| crystal | symmetry | system | measured | theory | theoretical band gap [eV] |
|---|---|---|---|---|---|
| MgPbO2 | P4mm | at 3 GPa | - | PBE0@PBE | 2.78 |
| LaZn$_2$ | #191 | strained +2.25% in shear between [1$\bar{1}$00] and [0001] | - | r²SCAN | 0.00 |
| ScAlAs$_2$ | #156 | at the lattice parameters of GaAlAs$_2$ | - | HSE06 | 2.35 |
| GaAlO3 | P21 | - | GaAlO3 (alloy, R-3c): band gap = 6.45 eV (film, XPS energy-loss onset) | revPBE | 3.56 |